Computed values

Crystal	Symmetry	Method	Remark	Result	measured
rock-salt RbBr	-	vdW-DF2	without LO-TO splitting	highest Γ-point phonon frequency 90 cm^-1	RbBr (Fm-3m): highest zone-centre phonon 88 cm⁻¹ (film, far-infrared transmission)
PbF2	Fm-3m	revTPSS	-	second-order elastic constant C33 108 GPa; second-order elastic constant C44 22.4 GPa; second-order elastic constant C66 22.4 GPa	C44 24.54 GPa (cubic, single crystal, 300 K)